{"formula": "Ag2GeHgS3Se", "sg": "Pc, #7", "xc": "r²SCAN+rVV10", "volume [Å³/atom]": 23.4}
{"formula": "pyrochlore yttrium dititanate", "sg": "Fd-3m, #227", "xc": "SCAN", "volume [Å³/atom]": 11.7, "measured": "volume 11.70 Å³/atom (293 K, diffraction)"}
{"formula": "Ti6Sn2As (titanium tin arsenide)", "sg": "P-62m, #189", "xc": "r2SCAN meta-GGA", "volume [Å³/atom]": 17.9}
{"formula": "La2NiO4", "sg": "P42/ncm", "xc": "HSE06 hybrid DFT", "volume [Å³/atom]": 13.6, "measured": "volume 13.51 Å³/atom (diffraction)"}
{"formula": "intermetallic Y3Pt", "sg": "Pnma, #62", "xc": "r2SCAN meta-GGA", "volume [Å³/atom]": 28.0}
{"formula": "Hf15ZrO32 (hafnium zirconium oxide)", "sg": "Im-3m, #229", "xc": "r2SCAN meta-GGA", "volume [Å³/atom]": 10.7}
{"formula": "ZnBeTe2", "sg": "P-4m2", "xc": "r2SCAN meta-GGA", "volume [Å³/atom]": 25.5}
{"formula": "RbTiTaO5 (rubidium titanium tantalum oxide)", "sg": "Pnma, #62", "xc": "r2SCAN meta-GGA", "volume [Å³/atom]": 14.6}
{"formula": "tin disulfide (SnS2)", "sg": "Fd-3m, #227", "xc": "r2SCAN meta-GGA", "volume [Å³/atom]": 23.7}
{"formula": "Ti5Al2C3 (titanium aluminum carbide)", "sg": "R-3m, #166", "xc": "r2SCAN meta-GGA", "volume [Å³/atom]": 13.1}
{"formula": "Sr3Fe2O5 (strontium iron oxide)", "sg": "Immm, #71", "xc": "r²SCAN+U", "volume [Å³/atom]": 14.6}
{"formula": "pyrochlore Cd2Ir2O7", "xc": "DFT (PBEsol)", "volume [Å³/atom]": 11.7}